At the DFT-r2SCAN level, B33 ZrNi (Cmcm) shows a ρ_calc of 7.52 g/cc, a decomposition energy (negative if stable) of -68 meV/atom, an E_coh of 5.63 eV/atom and a N(EF) of 0.49 per eV per atom. As measured, ZrNi (Cmcm) has a cohesive energy of 5.88 eV per atom (B33 (CrB type)). At the r²SCAN+rVV10 level, Cs3Mg2F7 (#139) shows a total magnetic moment per atom of 0.00 μB per atom. At the DFT-r2SCAN level, Ca4LaIr2ICl (#140) (face: (0 0 1)) shows an area-averaged γ of the equilibrium crystal shape (ECS) of 0.42 J/m2, a surface area fraction of the dominant form on the equilibrium crystal shape of 42 %, an equilibrium crystal shape (ECS) flatness of 1.85, an elongation of the equilibrium crystal shape of 1, a particle sphericity from the Wulff construction of 0.86 and a formation energy at a particle size of 5 nm of -0.916 eV/atom. According to DFT-r2SCAN, V6ReFe (I4/mmm) has a ρ_calc of 8.69 g/cc, a decomposition energy (negative if stable) of 24 meV/atom, an E_coh of 5.20 eV/atom and a N(EF) of 0.65 per eV per atom. According to r²SCAN+U+rVV10, the (100) face of Cu13O7 (#15) has a surface energy per unit area of 0.66 J/m2. According to DFT-r2SCAN, cubic Laves phase LaAl2 (Fd-3m) has a vF (rms) of 4.54 10⁵ m/s, an a-axis plasma energy ħω_p of 3.84 eV, a plasma frequency along the b axis of 3.84 eV and an ωp,c of 3.84 eV. According to DFT-r2SCAN, the (321) face of A15 niobium-germanium (#223) has a surface energy per unit area of 2.09 J/m2. According to r²SCAN+rVV10, thallium indium diselenide (#15) has a cell volume per atom of 30.0 Å3/atom. Experiment gives TlInSe2 (I4/mcm) a volume of 27.90 Å³/atom (diffraction). According to DFT-r2SCAN, the (110) face of alpha-lithium magnesium nitride (#216) (remark: on (110), next to Li) has an activation barrier Ea for dissociative adsorption of H2(g) calculated with the r2SCAN functional of 0.06 eV, an energy barrier for H2 dissociation from the molecularly adsorbed state (r²SCAN) of 0.15 eV and a DFT-r2SCAN transition-state energy for bond cleavage in H2 of 0.06 eV. According to DFT-r2SCAN, Ho2ScHfRe6Os2 (P3m1) has a cell volume per atom of 17.5 Å3/atom. According to DFT-r2SCAN, the (111) face of L21 Fe2TaAl (nonmagnetic calculation) (remark: may be polar) has a surface energy per unit area of 3.83 J/m2. At the DFT-HSE06 level, BPH (#8) shows a calculated band gap of 2.94 eV. According to DFT-r2SCAN, Mn4AlN5 (#166) has a ρ_calc of 5.82 g/cc, a decomposition energy (negative if stable) of 79 meV/atom, an E_coh of 4.76 eV/atom and a N(EF) of 0.29 per eV per atom. According to DFT-r2SCAN, the (02-21) face of Ca9Sc2O12 (#164) (remark: may be polar) has a surface energy per unit area of 1.23 J/m2. According to DFT-r2SCAN, cesium tetragermanate (#176) has a calculated smallest direct band-gap energy Eg,dir of 3.57 eV. According to r²SCAN+rVV10, Na12Fe12Te7SeO48 (R-3) has a shear modulus of elasticity of 50 GPa and an E of 130 GPa. At the DFT-r2SCAN level, the (100) face of RhPtP (#216) shows a vacuum work function of 5.22 eV. At the DFT-r2SCAN level, the (103) face of CsHg4 (#139) (remark: on (103), O next to Cs and Hg, H to Hg) shows an EFS(H2O dissociation, adjacent fragments, r²SCAN) of 0.62 eV. At the DFT-r2SCAN level, thortveitite-type magnesium pyroarsenate shows a cell volume per atom of 11.8 Å3/atom. Experiment gives it a volume of 11.77 Å³/atom (diffraction). At the DFT-r2SCAN level, Ra3(AsO4)2 (R-3m) shows an E_form of -2.46 eV/atom. At the r²SCAN+rVV10 level, KNa3Ga4Te8 (P422) shows a ρ_calc of 5.02 g/cc, a decomposition energy (negative if stable) of 4 meV/atom and an E_coh of 3.02 eV/atom. At the derived from HSE06, and from the study of self-trapping (r²SCAN+rVV10, with the carrier's self-interaction removed), with any spin-orbit correction level, TlIn2F7 (#44) shows a calculated conduction band minimum relative to the small hole polaron level, with any spin-orbit correction to Eg of 2.10 eV. At the the study of a molecule's splitting in DFT (r²SCAN, on a path from the gas that only a learned potential relaxed) level, the (0001) face of zirconium tin carbide MAX phase (remark: on the Zr side of (0001)) shows an activation barrier Ea for dissociative adsorption of H2O(g) calculated with the r2SCAN functional of 0.00 eV. At the DFT-r2SCAN level, Ti2TaB4 (#44) shows a ρ_calc of 7.69 g/cc, a decomposition energy (negative if stable) of 1 meV/atom, an E_coh of 7.01 eV/atom and a N(EF) of 0.26 per eV per atom. According to DFT-r2SCAN, the (110) face of MnGa3Nb11WO36 (#1) has a surface energy per unit area of 0.72 J/m2. At the DFT-PBEsol level, GeSiB5 (#5) shows a calculated smallest direct band-gap energy Eg,dir of 1.79 eV. According to DFT-HSE06, costibite (cobalt antimony sulfide) has a calculated smallest direct band-gap energy Eg,dir of 1.12 eV and a calculated SOC-corrected band gap of 0.57 eV. In the lab, CoSbS (Pbca) shows a band gap of 0.69 eV (undoped, from high-temperature resistivity, Arrhenius fit of resistivity). At the DFT-HSE06 level, MgSc2O4 (#227) shows a total magnetic moment per atom of 0.00 μB per atom. According to r²SCAN+rVV10, KTiTe2 (#166) has a ρ_calc of 4.78 g/cc and an E_coh of 3.74 eV/atom. At the DFT-r2SCAN level, Pd4Pt4BiS (I4/mmm) shows a ρ_calc of 14.23 g/cc, a decomposition energy (negative if stable) of 103 meV/atom, an E_coh of 4.55 eV/atom and a N(EF) of 0.72 per eV per atom. According to r²SCAN+rVV10, the (100) surface of In3GaSe3 (Pnnm) has a surface energy per unit area of 0.43 J/m2. According to DFT-r2SCAN, Ag8Mn7PoF48 (#1) has an E_form of -2.13 eV/atom.